{"compound": "NiAs-type ScTe", "space_group": "P63/mmc", "system": "(10-10) surface, 3.5 Å film", "method": "PBEsol", "average nearest-neighbor distance ⟨d_NN⟩ [Å]": 2.881, "geometric slab thickness excluding atomic radii [Å]": 2.212, "separation of the closest pair of atoms [Å]": 2.881}
{"compound": "MgZn5O6", "space_group": "P31m", "method": "PBE", "reciprocal of the direction-averaged inverse hole effective mass [m_e]": 0.590, "mixing enthalpy with respect to P63mc ZnO and P63mc MgO [meV/atom]": -4.083}
{"compound": "bcc iron(111) surface", "space_group": "Im-3m", "system": "12.2 Å slab", "method": "PBE", "E_vac − E_F [eV]": 3.91, "lab value": "work function 4.81 eV ((111) face)"}
{"compound": "SiO2", "space_group": "I-4", "system": "(110) surface, 12.5 Å film", "method": "PBE", "γ_surf [J m-2]": 1.59, "lab value": "SiO2 (amorphous, fused silica): mean surface energy 0.3 J/m² (approximate, solid-vapour)"}
{"compound": "Sn2Si2GeC3", "space_group": "Fmm2", "method": "MACE-MPA-0 (machine-learned potential)", "volume per atom [A^3/atom]": 15.7}
{"compound": "orthorhombic CV2(010) surface", "system": "5.7 Å slab", "method": "PBEsol", "electronic density of states near the Fermi level (within about 0.2 eV) [states/eV per atom]": 1.032}
{"compound": "In2AlP3(100) surface", "space_group": "I-4m2", "system": "8.1 Å slab", "method": "PBEsol", "valence band maximum below the vacuum level [eV]": 5.36}
{"compound": "titanium dioxide", "space_group": "P63/mmc", "method": "MACE-MPA-0 (machine-learned potential)", "volume per atom [A^3/atom]": 24.9, "lab value": "TiO2 (P42/mnm): volume 10.39 Å³/atom (300 K, diffraction)"}
{"compound": "praseodymium oxychloride", "space_group": "P4/nmm", "method": "LDA", "electronic density of states near the Fermi level (within about 0.2 eV) [states/eV per atom]": 3.366, "spin polarisation near the Fermi level [%]": 100, "highest spin moment of any atom [μ_B]": 1.899}
{"compound": "alpha-Ga2O3", "space_group": "R-3c", "method": "PBEsol", "computed E_gap [eV]": 2.67, "lab value": "band gap 5.1 eV (α, corundum)"}
{"compound": "carbon(110) surface", "space_group": "Fd-3m", "system": "H-terminated 6.3 Å slab", "method": "LDA", "valence band maximum below the vacuum level [eV]": 3.64}
{"compound": "In4TeSeS2", "space_group": "P3m1", "system": "As_Te defect, 1 of 4 replaced", "method": "PBE+D3(BJ)", "substitutional energy [eV]": 0.96}